BaSc2ZrO6 [R32, rhombohedral]
functional: DFT (PBEsol)
atomic volume: 13.1 Å3/atom

Bi2Te3 [R-3m, rhombohedral]
functional: vdW-DF-C09
atomic volume: 34.5 Å3/atom
expt.: volume = 33.95 Å³/atom (diffraction)

Co [Fm-3m], no spin
functional: DFT (PBEsol)
cell parameter a: 3.404 Å
density: 9.925 g/cm³
avg. NN distance r_NN: 2.407 Å
expt.: Co (fcc, Fm-3m): a = 3.544 Å (high-temperature phase); Co (β, fcc (A1), Fm-3m): density = 8.7 g/cm³ (291 K)

cubic perovskite SrHfS3
functional: DFT (LDA)
formation energy: -1.84 eV/atom

Ba2ZrSnO6 [P4/mmm, tetragonal]
functional: DFT (PBE)
remark: doubtful
hole effective mass m_h* harmonically averaged over directions: 1.207 mₑ

BiSb3Se2Te4 [Cm, monoclinic], (001) in-plane biaxial strain of -1.6%
functional: DFT (PBEsol)
strain energy: 2.939 meV atom⁻¹
mean in-plane normal stress in the tension-positive convention: -0.974 GPa

NaLaTi2O6 [Fm-3m, cubic]
functional: SevenNet-0 (machine-learned potential)
longitudinal wave velocity of the polycrystalline aggregate: 7.797 km s⁻¹
aggregate shear-wave velocity V_S: 4.339 km s⁻¹
Θ_D (elastic): 630.4 K

CoCu7In4 [P-3m1]
functional: DFT (r2SCAN)
D(E) averaged from about 0.4 eV below to about 0.4 eV above E_F: 0.376 states/eV per atom

Li2TaVN4 [C2/m, monoclinic]
functional: DFT (PBE)
atomic volume: 9.8 Å3/atom

TiW [Cmmm, orthorhombic], (001) in-plane biaxial strain of +1%
functional: PET-OMat-S (machine-learned potential)
remark: without LO-TO splitting
maximum zone-center phonon frequency (no LO-TO splitting): 210 cm⁻¹

MgSnO2 [P4mm, tetragonal]
functional: PBE+D3
calculated E_g (direct): 1.948 eV

CdZn5S6 [P3m1, trigonal], at a pressure of 0.5 GPa
functional: PBEsol+U
average electron effective mass: 0.18 mₑ